B3LYP predicts that rock-salt CaS (space group Fm-3m, No. 225) (uniaxial strain ε = +2% along [001]) has a calculated energy band gap of 3.96 eV. When unstrained CaS (Fm-3m) is measured, the band gap is 4.4 eV.
optB88-vdW gives delafossite YCuO2 (space group R-3m, No. 166) a calculated energy band gap of 2.62 eV. When YCuO2 (phase not stated) is measured, the optical gap is 3.5 eV.
HSE06@PBE predicts that ilmenite-type LiNbO3 (space group R-3) (-2.4% biaxial strain in the (0001) plane) has a calculated energy band gap of 5.85 eV. Experimentally, unstrained LiNbO3 (R3c) has an optical gap of 3.8 eV (single crystal, onset of fundamental absorption, approximate).
DFT (PBE) gives SnLi2TeO6 (space group R3, No. 146) a calculated energy band gap of 1.77 eV. Measurements on SnLi2TeO6 (Pnn2) find a band gap of 4.0 eV.
PBE0@PBE gives BTaO4 (space group I41/amd) a calculated energy band gap of 6.31 eV.
DFT (PBEsol) gives Cd2Au3 (space group P-3m1, No. 164) a calculated energy band gap of 0.00 eV.
TASK predicts that β-H2CdO2 (+1% equibiaxial strain in (0001), other strain components zero) has a calculated energy band gap of 3.49 eV. In the lab, H2CdO2 (P-3m1) shows a band gap of 4.45 eV (nanostructure, 40 nm, optical absorption).
DFT (PBE) gives Pb3HfTi2S9 (space group Cmmm) (remark: doubtful: the gap is so narrow that the bands may be crossed or inverted) a calculated energy band gap of 0.07 eV.
HSE06@PBE gives rhombohedral NbKO3 (space group R3m, No. 160) (under an applied pressure of 6 GPa) a calculated energy band gap of 3.80 eV.
DFT (PBEsol) predicts that AlZnC (space group F-43m, No. 216) has a calculated energy band gap of 0.00 eV.
r²SCANh gives cubic TiBaO3 a calculated energy band gap of 2.82 eV. Measurements on it find a band gap of 3.41 eV (thermal gap from high-temperature equilibrium conductivity (above 600 C), conductivity minimum vs PO2).
GW (G₀W₀@PBE) gives ZnTe (space group P6_422, No. 181) a calculated energy band gap of 0.66 eV. In the lab, ZnTe (phase not stated) shows a band gap of 2.26 eV (300 K, direct; zincblende and wurtzite not distinguished).
HSE06@PBE gives Ta2LuYO8 (space group C2, No. 5) (+2.4% equibiaxial strain in (001), other strain components zero) a calculated energy band gap of 6.07 eV.
DFT (PBE) predicts that GeSi3O8 (space group C2) (-2% biaxial strain in the (100) plane) has a calculated energy band gap of 5.02 eV.
DFT (PBE) predicts that La2YLuO6 (space group Pm) (-1.2% uniaxial strain along [010]) has a calculated energy band gap of 4.10 eV.
GW (G₀W₀@PBEsol) predicts that SbBr3 (space group C2/m, No. 12) has a calculated energy band gap of 3.22 eV.